First-principles data

Formula	Space group	Method	Cell volume per atom [A^3/atom]	experiment
chalcopyrite CdSiAs2	I-42d	rev-vdW-DF2	24.2	-
BaSm₂ZnO₅	Pnma	B3LYP	15.1	volume 14.66 Å³/atom (diffraction)
Nb5Ge3	I4/mcm	B3LYP	17.1	-
CdTe (cadmium telluride)	-	DFT-PBEsol	34.2	volume 34.01 Å³/atom (diffraction)
rhombohedral antimony triiodide	R3̄	LAK	47.3	volume 42.20 Å³/atom (diffraction)
MnP-type cobalt monophosphide	-	DFT (LDA)	10.8	volume 11.66 Å³/atom (diffraction)
vanadium aluminum carbide MAX phase	-	HSE06+D3	11.1	-
BaGa₂Ge₂O₈	P2₁/c	r2SCAN+D3	15.6	volume 15.61 Å³/atom (diffraction)
Mn5Si3-type Zr₅Si₃	P6₃/mcm	vdW-DF-cx	18.9	volume 18.71 Å³/atom (diffraction)
monazite-type strontium selenate	-	hybrid DFT (HSE06)	14.8	volume 14.52 Å³/atom (diffraction)
monoclinic sodium antimony disulfide	-	DFT (r2SCAN)	24.4	NaSbS2 (P-1): volume 23.95 Å³/atom (diffraction)
KFeO2	Pbca	B3LYP	16.2	volume 15.55 Å³/atom (diffraction)
CaCuP₂O₇	P2₁/c	r2SCAN+D4	11.6	volume 11.77 Å³/atom (diffraction)
LiLuF4	I41/a	r2SCAN0	11.3	-
zircon lutetium orthovanadate	-	DFT (LDA)	12.2	volume 12.80 Å³/atom (298 K, diffraction)
B2 LaMg	Pm-3m	DFT (r2SCAN)	31.6	volume 31.29 Å³/atom (diffraction)